| Compound | Space group | System | Theory | Result | experimental value |
|---|---|---|---|---|---|
| MoVC2 | R-3m | - | SCAN | density of electronic states g(E) within roughly 0.2 eV on either side of the Fermi level 0.547 states/eV per atom; mean Fermi velocity ⟨vF⟩ 5.257 10⁵ m/s | - |
| KSrCO3F | P-6m2 | +0.75% uniaxial strain parallel to [0001] | r2SCAN meta-GGA | average electron effective mass 0.61 m₀ | - |
| HfTa2N3 | P-3m1 | - | GGA-PBEsol | calculated density 14.95 g/cm³; ⟨dNN⟩ 2.201 angstrom; lattice parameter a 3.118 angstrom; length of lattice vector c 7.681 angstrom; avg. NN distance at the Ta site (6 neighbors) 2.197 angstrom | - |
| Li2IrO3 | C2/m | +3% uniaxial strain along [001] | AM05 | maximum local spin moment 0.344 Bohr magnetons | Li2IrO3 (Fddd): ordered moment 0.47 μB (for Ir, for a moment that rotates on an ellipse, at 5.6 K, by neutron diffraction, on a powder) |